[DFT-r2SCAN] TiCo2Ge (space group #225), +2% biaxial strain in the (110) plane: net spin moment = 0.50 μ_B/atom [expt.: unstrained TiCo2Ge (L2_1 Heusler, Fm-3m): saturation moment per atom 0.485 μB (5 K, SQUID magnetometry)]
[WC] D03 triiron aluminide, +1% biaxial strain in the (001) plane: net spin moment = 1.51 μ_B/atom [expt.: unstrained Fe3Al (Fm-3m): saturation moment per atom 1.3 μB]
[MS1] manganese hexafluorotitanate (space group #2): net spin moment = 0.00 μ_B/atom
[r2SCAN+rVV10] CaPtMnSi2 (space group #119): net spin moment = 0.69 μ_B/atom
[SOGGA] Fe6Co3Ni (space group #38): net spin moment = 2.08 μ_B/atom
[PBEsol+SOC] Ba3CoN2O (space group #123): net spin moment = 0.22 μ_B/atom
[DFT-HSE06] Hf3VP4 (space group #156), on the lattice of Hf3TiP4: net spin moment = 0.26 μ_B/atom
[DFT-PBEsol] La4CoIr3Ge4 (space group #121): net spin moment = 0.05 μ_B/atom
[HISS] perovskite-type SmRh3B: net spin moment = 0.85 μ_B/atom
[LDA+U] GdGa3O6 (space group #146), -1.2% uniaxial strain along [0001]: net spin moment = 0.70 μ_B/atom
[optB86b-vdW+SOC] diiron boride (space group #12): net spin moment = 1.27 μ_B/atom [expt.: Fe2B (CuAl2 type, I4/mcm): saturation moment per atom 1.27 μB]
[DFT-PBEsol] cubic lanthanum ferrite (space group #221): net spin moment = 0.54 μ_B/atom [expt.: LaFeO3 (orthorhombic perovskite, Pnma): saturation moment per atom 0.0088 μB (single crystal, in a saturating field, weak ferromagnetic moment of canted antiferromagnet)]
[DFT-r2SCAN] Mn3Ge (space group #139), +1% biaxial strain in the (100) plane, other dimensions held (remark: not the ground state): net spin moment = 2.28 μ_B/atom [expt.: unstrained Mn3Ge (D0_22, I4/mmm): saturation moment per atom 0.23 μB (298 K, composition Mn3.4Ge)]
[PBEsol+SOC] MgAgAs-type ErPtSb: net spin moment = 0.87 μ_B/atom
[DFT (LDA)] iron diboride (space group #191): net spin moment = 0.17 μ_B/atom
[DFT-r2SCAN] Ru2Co (space group #194): net spin moment = 0.72 μ_B/atom
[HSE03] ScCo2Hf (space group Fm-3m): net spin moment = 0.29 μ_B/atom
[DFT-HSE06] cobalt diselenide (space group #58), on the lattice of CoTe2: net spin moment = 0.33 μ_B/atom
[DFT-r2SCAN] Heusler TaCo2Al, -0.75% biaxial strain in the (001) plane: net spin moment = 0.50 μ_B/atom [expt.: unstrained TaCo2Al (L2_1, Fm-3m): saturation moment per atom 0.375 μB]
[DFT-r2SCAN] Mn2Sn (space group #139): net spin moment = 2.41 μ_B/atom [expt.: Mn2Sn (P63/mmc): saturation moment per atom 0.9 μB]
[DFT-r2SCAN] WPt2Ni (space group P4/mmm): net spin moment = 0.46 μ_B/atom
[DFT-r2SCAN] Fe3PbSn2 (space group #191) (remark: not the ground state): net spin moment = 1.23 μ_B/atom
[r2SCAN+rVV10] Pt3VSe2Te6 (space group #156): net spin moment = 0.13 μ_B/atom
[LAK] L21 Co2MnGa, +4.5% uniaxial strain along [111], other dimensions held: net spin moment = 1.40 μ_B/atom [expt.: unstrained Co2MnGa (L21 full Heusler (Cu2MnAl type), Fm-3m): saturation moment per atom 1.012 μB (magnetometry)]
[DFT-r2SCAN] CdMn4Se4Te (space group #8), on the lattice of CdZn4Se4Te: net spin moment = 2.00 μ_B/atom
[r2SCAN+rVV10] Ba2LaRuO6 (space group #2) (remark: not the ground state): net spin moment = 0.30 μ_B/atom
[HSE06+D3(BJ)] CoZnI3Br (space group P1): net spin moment = 0.50 μ_B/atom
[optB86b-vdW] CmCo2 (space group #227) (remark: not the ground state; doubtful: the run may have ended in a false, metastable or unconverged electronic or spin state): net spin moment = 0.00 μ_B/atom
[optB88-vdW] PdCo8 (space group #139), +3% biaxial strain in the (001) plane: net spin moment = 1.51 μ_B/atom
[DFT-r2SCAN] CoNiTe2O2 (space group P4mm), +2.4% biaxial strain in the (001) plane (remark: doubtful: the cells may be in different spin or electronic states, so their differences needn't come from the stated change): net spin moment = 0.75 μ_B/atom
[DFT-r2SCAN] PrNiB2 (space group #38), on the lattice of PrNiC2: net spin moment = 0.55 μ_B/atom
[TASK] OsHBr6 (space group #12): net spin moment = 0.00 μ_B/atom